Cd2SnO4 in Pbam was studied in DFT-HSE06, where its theoretical band gap equals 2.09 eV.
orthorhombic PdSe2 in Pbca (on the r2SCAN structure) was studied in B3LYP (remark: it relaxed far from the starting structure), where its theoretical band gap equals 1.37 eV. Experiment gives PdSe2 (Pbca) a band gap of 0.4 eV (thermal gap).
SmBiW2O9 in Pnma, #62 (structure relaxed at the r²SCAN level) was studied in DFT-HSE06 (remark: 4f levels left out), where its theoretical band gap equals 4.40 eV.
Within HSE06+D3, BaIn2O4 in P2_1/c, #14 is found to have a theoretical band gap of 2.91 eV. In the lab, it shows a band gap of 2.8 eV (monoclinic, powder, diffuse reflectance).
Within DFT-PBE, cubic MnV2O4 is found to have a theoretical band gap of 0.00 eV.
Within PBE0, orthorhombic I in Cmce, #64 is found to have a theoretical band gap of 2.76 eV. When it is measured, the band gap is 1.3 eV.
Within HSE06 with spin-orbit coupling, Rb2AgVS4 in Fddd, #70 (geometry: r2SCAN-rVV10) is found to have a theoretical band gap of 2.36 eV.
Within r2SCAN0, zinc-blende BSb (structure relaxed at the r²SCAN level) is found to have a theoretical band gap of 1.94 eV.
Ba2B6O9(OH)4 in P2_1, #4 was studied in DFT-HSE06, where its theoretical band gap equals 7.15 eV.
Within B3LYP, Sr2(VO)3(SeO3)5 in Pnma, #62 is found to have a theoretical band gap of 4.18 eV.
ZnMn2O4 in I4_1/amd, #141 was studied in r2SCANh, where its theoretical band gap equals 2.38 eV. Experiment gives it a band gap of 1.7 eV (spinel, p-type).
KH3Se2O6 in Pbcn, #60 (geometry: r2SCAN-rVV10) was studied in r2SCAN0, where its theoretical band gap equals 7.13 eV. As measured, it has an optical gap of 4.88 eV (single crystal, 293 K, optical absorption edge).
Within evGW0, chalcopyrite ZnSnAs2 in I-42d, #122 (geometry: r2SCAN-rVV10) is found to have a theoretical band gap of 0.74 eV. Experiment gives it a band gap of 0.7 eV (polycrystal, thermal gap from Arrhenius slope of high-temperature conductivity).
rutile TiO2 in P42/mnm (on the r2SCAN structure) was studied in HSE06 with spin-orbit coupling, where its theoretical band gap equals 3.38 eV. In the lab, it shows a band gap of 3.0 eV (rutile, direct).
Tl6SI4 in P4/mnc, #128 was studied in HSE06+D3, where its theoretical band gap equals 1.88 eV. Experimentally, Tl6SI4 (P4/mnc) has a band gap of 2.1 eV.
Within AM05, RbCuZrS3 in Cmcm, #63 is found to have a theoretical band gap of 0.55 eV. In experiments on RbCuZrS3 (Cmcm), the band gap is 1.44 eV (diffuse reflectance).